First-principles data

Measurements on bulk LiBr (Fm-3m) find a band gap of 7.6 eV.
Task: estimate the GGA-PBEsol result for a (10-10)-oriented surface of wurtzite LiBr (3.6 Å film).
Answer: computed bandgap energy 5.34 eV

Q: What does r²SCAN give for an atomically thin sheet of MgSiTe3 (R3m) (1 layer)?
A: The computed bandgap energy is 0.00 eV.

Task: estimate the HSE result for WTeS (C2/m).
Answer: computed bandgap energy 1.19 eV

Task: estimate the r²SCAN result for a (110)-oriented surface of NbCo2Al (P4/mmm) (7.9 Å film).
Answer: computed bandgap energy 0.00 eV

Q: What does HSE give for Cs3CuS (P63/mmc)?
A: The computed bandgap energy is 2.32 eV.

Q: What does GGA-PBE give for SnGeSi4O12 (C2)?
A: The computed bandgap energy is 3.75 eV.

Task: estimate the LDA result for an atomically thin sheet of 1T-TiSSe (4 layers).
Answer: computed bandgap energy 0.00 eV

Q: What does r2SCAN+D3(BJ)-ATM give for a (001) film of ZrSiO4 (about 13 Å thick, with S for the outermost O)?
A: The computed bandgap energy is 1.68 eV.